Calculated properties

An As-for-Pb substitution (As_Pb) in Sn2PbSi (space group P2_1/m, #11) (1/8 substitution) was studied in r2SCAN, where its lattice constant a equals 7.816 Å, its lattice constant b equals 4.462 Å, its lattice constant c equals 7.818 Å, its mean distance from the doped site to its 4 nearest neighbours equals 2.687 Å and its change in volume per atom equals -1.195 %.
a (11-20)-oriented copper chromium disulfide surface (space group R3m, #160) (6.9 Å slab) was studied in SCAN, where its net magnetic moment equals 0.75 μB/atom.
The (010) surface of AgAl3 (space group R-3m) (8.7 Å film) was studied in PBEsol, where its surface energy equals 1.07 J/m2.
The (0001) surface of β-Ge3N4 (space group P63/m) (7.7 Å film) was studied in r2SCAN, where its electron affinity equals 4.97 eV.
Within HSE06@PBE, a (11-20)-oriented hexagonal cesium magnesium chloride surface (11.2 Å slab) is found to have an ionization energy of 7.78 eV.
a (0001)-oriented beta-tungsten disilicide surface (11.0 Å slab) was studied in PBEsol, where its surface energy equals 2.19 J/m2.
In experiments on CdS (F-43m), the volume is 24.81 Å³/atom (diffraction). Within PBEsol+D3(BJ), cubic cadmium sulfide (space group F-43m, #216) is found to have a volume of 24.4 Å³/atom.
Hf4Al2CN (space group P-3m1, #164) was studied in PET-OMat-S (machine-learned potential), where its bulk modulus equals 142 GPa.
As measured, undoped SnS2 (P-3m1) has a band gap of 2.34 eV (indirect absorption edge at 5-300 K). Within HSE06@PBE, neutral S on the Sn site (S_Sn) in 2H-tin disulfide (+1% biaxial strain in the (0001) plane, 27-atom supercell) is found to have a computed widest gap near the Fermi level of 1.819 eV and a computed gap between filled and empty levels of 1.819 eV.
A sheet of WSeS was studied in HSEsol, where its computed band gap equals 2.31 eV.
Within PBEsol, a neutral O vacancy in MnP2O6 (space group P-31m) (27-atom cell, from the pure elements) is found to have a formation energy of 5.09 eV.
Within PBE, TiNbRu2 (space group P4/mmm) is found to have a bulk modulus of 226 GPa.
As measured, CuInSe2 (chalcopyrite, I-42d) has an electron affinity of 4.58 eV (300 K). a (110)-oriented α-copper indium diselenide surface (4.1 Å slab) was studied in PBEsol, where its electron affinity equals 4.04 eV.
TaW2Mo2 (space group C2/m) was studied in PBEsol, where its formation energy equals -0.07 eV/atom.
Measurements on Ga0.75Al0.25As (alloy, F-43m) find a band gap of 1.81 eV (film, 300 K, direct, reflectivity). A neutral As vacancy (V_As) (site 4 of 4) in Ga3AlAs4 (space group P3m1, #156) (32-atom host supercell) was studied in HSE06, where its computed widest gap near the Fermi level equals 0.292 eV and its computed gap between filled and empty levels equals 0.000 eV.
Within PBEsol, a (010)-oriented TaTiSi2 surface (space group Pmc2_1, #26) (5.0 Å slab) is found to have a density of states at the Fermi level of 1.048 states/eV per atom.
A Hg-for-In substitution (Hg_In) in InGaAlP3 (space group P3m1, #156) (1/4 substitution) was studied in HSEsol, where its computed widest gap near the Fermi level equals 1.481 eV and its computed gap between filled and empty levels equals 0.000 eV.
Within optB88-vdW, Pt5SSe7Te2 (space group Cm, #8) is found to have a density of states within about 0.4 eV of the Fermi level of 0.277 states/eV per atom.
a (11-20)-oriented Sr2OS surface (space group R-3m, #166) (5.9 Å slab) was studied in PBEsol, where its electron affinity equals 2.32 eV.
Within PBE+D3(BJ), neutral Se on the Sb site (Se_Sb) (site 2 of 3) in BiSb3SeTe5 (space group Cm, #8) (30-atom host supercell) is found to have a mean outward shift of the defect site's first shell of neighbours of 0.002 Å and a largest shift of a host atom of 0.089 Å.
Fe2Co3PtNi2 (space group Fmm2, #42) was studied in PET-OMat-S (machine-learned potential), where its formation energy equals -0.03 eV/atom.
The (11-20) surface of MgZnSSe (space group P3m1) (10.0 Å film) was studied in HSE06@PBE, where its computed band gap equals 3.49 eV.
The (010) surface of Na2Bi2S3Te (space group Cm) (10.4 Å film) was studied in PET-MAD-S 1.6 (machine-learned potential), where its surface energy equals 0.50 J/m2.
Within PBE, MgCdZn4O6 (space group Cm) is found to have a volume of 13.0 Å³/atom.